Pt3ZnS4O2 in Amm2; GGA-PBEsol (remark: doubtful: it includes the strain energy of another functional's geometry); formation energy from the elements: -0.45 eV per atom
HILi2O(001) in Pnma, 9.7 Å film; PBE+D4 (remark: doubtful: it includes the strain energy of another functional's geometry); surface energy per unit area: 0.28 J/m²
BN in P-6m2, neutral N vacancy (site 1 of 2), 36-atom cell; B3LYP; calculated largest gap near EF: 2.979 eV; calculated electronic gap between occupied and empty levels: 1.092 eV; total magnetization of the cell: 0.998 μ_B; largest local magnetic moment (spin contribution): 0.100 μ_B [measured: undoped BN (P-6m2): optical gap = 6.04 eV (deep-UV cryogenic micro-photoluminescence of the exciton)]
rhombohedral CdO3Ti; SevenNet-l3i5 (machine-learned potential); atomic volume: 12.3 Å³/atom [measured: volume = 11.85 Å³/atom (diffraction)]
MoSSe in P-6m2, As substituting for Se, 1 in 8; r2SCAN+rVV10 (remark: doubtful: the moment doesn't fit the electron count, so bands are partly filled on this k-mesh); total magnetization of the cell: 0.875 μ_B; largest local magnetic moment (spin contribution): 0.128 μ_B
WZ InP(10-10), 3.6 Å film; HSE06@PBE; CBM depth below vacuum: 3.26 eV [measured: InP (zincblende, F-43m): electron affinity = 4.38 eV]
AgPdAl2 in Fm-3m, (110) surface, 4.4 Å film; EAM (force field); surface energy per unit area: 1.06 J/m²
Ni2O4Si spinel; GGA-PBE; cell parameter a: 8.124 angstrom; mass per unit volume: 5.191 g/cm3; ⟨dNN⟩: 1.790 angstrom; Si–neighbour distance averaged over the 4 closest atoms: 1.673 angstrom [measured: a = 8.02 Å (spinel, high-pressure phase), density = 5.35 g/cm³ (spinel)]
As3BGaIn in P3m1, neutral gallium-on-indium antisite defect (GaIn), 24-atom cell; GGA-PBE; mean density of states in a window of roughly ±0.4 eV centred on EF: 0.063 states/eV per atom
AgBr4Sb in P2/m, two-dimensional structure, 3 layers; PBE+D3(BJ); calculated energy gap: 1.39 eV
Hg3STe2 in P3m1, neutral tellurium monovacancy (VTe) (site 1 of 2), 24-atom cell; r²SCAN; average displacement of first-nearest-neighbor atoms away from the defect site: 0.558 angstrom; largest atomic shift in the host crystal: 0.700 angstrom
Bi3SbY4 in Pm-3m; GGA-PBE; formation energy from the elements: -0.98 eV per atom
Ag3Ni2, film with its surfaces parallel to the (100) planes, about 8 Å thick; GGA-PBEsol; WF: 4.63 eV
GeSi5N8 in I-4, neutral Si vacancy (site 2 of 2), 28-atom cell, from the pure elements; SevenNet-0 (machine-learned potential); E_f: 10.29 eV
InGaAl4N6 in Cm, neutral N vacancy (site 5 of 6), 36-atom cell; r2SCAN+rVV10; total magnetization of the cell: 1 μ_B; largest local magnetic moment (spin contribution): 0.084 μ_B
Mo2S6W in Cm, two-dimensional structure, 1 layer; PBE+D3(BJ); ionization potential: 5.81 eV
HfS6TiZr in R3; rev-vdW-DF2; calculated direct gap Eg,dir: 0.955 eV
wurtzite GaP(11-20), 5.8 Å film; GGA-PBEsol; CBM depth below vacuum: 4.60 eV [measured: GaP (F-43m): electron affinity = 4 eV (300 K)]
ordered YSc0.5In0.5N2(11-20) in R-3m, 6.8 Å film; GGA-PBE; ⟨dNN⟩: 2.157 angstrom; separation of the film's two opposite outermost atomic planes: 5.115 angstrom; smallest interatomic separation: 2.062 angstrom
HfMoO5(010) in Cm, 5.7 Å film; HSE06@PBE; CBM depth below vacuum: 3.92 eV
CNTiV(11-20) in R3m, 5.9 Å film; GGA-PBEsol; WF: 3.96 eV
BiO6PbTi2 in R3, two-dimensional structure, 2 layers; rVV10; mean density of states in a window of roughly ±0.2 eV centred on EF: 0.171 states/eV per atom
AlBN2 in P3m1, (11-20) surface, 10.0 Å film; GGA-PBEsol; ⟨dNN⟩: 1.598 angstrom; separation of the film's two opposite outermost atomic planes: 8.859 angstrom; smallest interatomic separation: 1.442 angstrom
ordered Hf0.5Zr0.5N in C2/m; GGA-PBEsol; cell parameter a: 10.60 angstrom; b lattice parameter: 3.197 angstrom; c-axis length: 5.547 angstrom; mass per unit volume: 10.69 g/cm3; ⟨dNN⟩: 2.245 angstrom; β (conventional cell): 100.1 deg
ordered InSe0.5S0.5 in Cm, two-dimensional structure, 1 layer; PET-MAD-S 1.6+D3(BJ) (machine-learned potential); cleaving energy: 0.30 J/m²
Ge3SSeTe(11-20) in P3m1, 5.9 Å film; GGA-PBEsol; surface energy per unit area: 0.42 J/m²
α-quartz GeO2 in P3221; GGA-PBE; calculated energy gap: 3.22 eV [measured: band gap = 6.6 eV (hexagonal, quartz type)]
AlAs, silicon at the arsenic position (SiAs), 1 in 16; r²SCAN; calculated largest gap near EF: 1.594 eV; calculated electronic gap between occupied and empty levels: 0.000 eV [measured: undoped AlAs (F-43m): band gap = 2.16 eV]
As2Ga3P(100) in I-4m2, 5.9 Å film; HSE06@PBE; CBM depth below vacuum: 4.66 eV
ordered Hf0.75Zr0.25SnS4 in P2/m; PW91 (remark: doubtful: it includes the strain energy of another functional's geometry); mixing energy relative to ZrSnS4 and HfSnS4 in the Imma structure: -0.024 meV per atom
HfTiSe4 in P-3m1, Zr substituting for Ti, 1 in 4; PBE+D3(BJ); ΔE_sub: -0.72 eV
C2GaV(11-20) in P63mc, 6.6 Å film; WC; CBM depth below vacuum: 3.87 eV